{"formula": "Li3RuO4", "sg": "P2/c, #13", "xc": "r²SCAN+rVV10", "net moment [μB/atom]": 0.00}
{"formula": "KOs2O6", "sg": "Fd-3m", "xc": "DFT-PBEsol", "volume [Å³/atom]": 14.3, "experiment": "volume 14.25 Å³/atom (diffraction)"}
{"formula": "copper(I) phosphide (Cu3P)", "sg": "P-3m1, #164", "xc": "DFT-r2SCAN", "net moment [μB/atom]": 0.00}
{"formula": "sodium tetrathiotantalate (Na3TaS4)", "sg": "P-43m, #215", "xc": "r²SCAN+rVV10", "density [g/cm³]": 1.96, "energy above competing phases [meV/atom]": 114, "cohesive energy [eV/atom]": 4.23}
{"formula": "Ti6OsAs2", "sg": "P-62m, #189", "xc": "DFT-r2SCAN", "density [g/cm³]": 7.15, "cohesive energy [eV/atom]": 5.38, "states at Fermi level [per eV per atom]": 0.771}
{"formula": "WCoP", "sg": "P-62m, #189", "xc": "DFT-PBE", "energy of formation [eV/atom]": -0.45}
{"formula": "RbScO2", "sg": "P63/mmc, #194", "xc": "diffusion Monte Carlo on cohesion (with LDA's fixed nodes, against r²SCAN)", "correction by diffusion Monte Carlo to the cohesive energy [eV per atom]": 0.02}
{"formula": "Cd(OH)2·3H2O", "sg": "C2", "xc": "r²SCAN+rVV10", "calculated least direct gap [eV]": 3.14}